First-principles data

MACE-MPA-0 (machine-learned potential) predicts that Cs2ThBrCl4I (I4mm) has a highest Gamma-point phonon wavenumber of the calculated cell of 268.2 1/cm. DFT (PBEsol) predicts that AgCuO₂ (Pmmm) has a bulk modulus B of 132 GPa. When AgCuO2 (C2/m) is measured, the bulk modulus is 118.2 GPa (high-pressure X-ray powder diffraction to 36 GPa). DFT (PBEsol) predicts that Rb₂Mg₂H₄ClF (I4/mmm) has a hole effective mass (harmonic mean over directions) of 0.605 m0, a Voigt–Reuss–Hill shear modulus of 27.57 GPa, a modulus of elasticity (Hill average) of 67.36 GPa, a highest Gamma-point phonon wavenumber of the calculated cell of 1074 1/cm, a νH of 0.222 and a vL (polycrystal) of 5.134 km/s. mBEEF gives 2H-Ag a DOS within ~0.4 eV of EF of 0.276 states/eV per atom. DFT (PBEsol) gives Pt₄Pd₆LiNi (I4/mmm) a lowest zone-centre optic mode frequency (negative when imaginary) of 63.43 1/cm. PBEsol+D3(BJ) predicts that Li₂SrPbBi₂ (P3̄m1) has a ΔHf of -0.62 eV/atom. HSE06+D3(BJ) predicts that Tl₂Ga₂Se₃Te (R3m) has a theoretical band-gap energy of 0.48 eV. DFT (r2SCAN) predicts that Pd₃Cu₂Ge (Cmmm) has an a of 4.033 Å, a cell parameter along the b axis of 11.81 Å, a cell length c of 3.450 Å, a ρ_calc of 10.49 g cm⁻³, a mean nearest-neighbor separation of 2.595 Å and a shortest Ge–neighbor distance in the first coordination shell of 2.579 Å.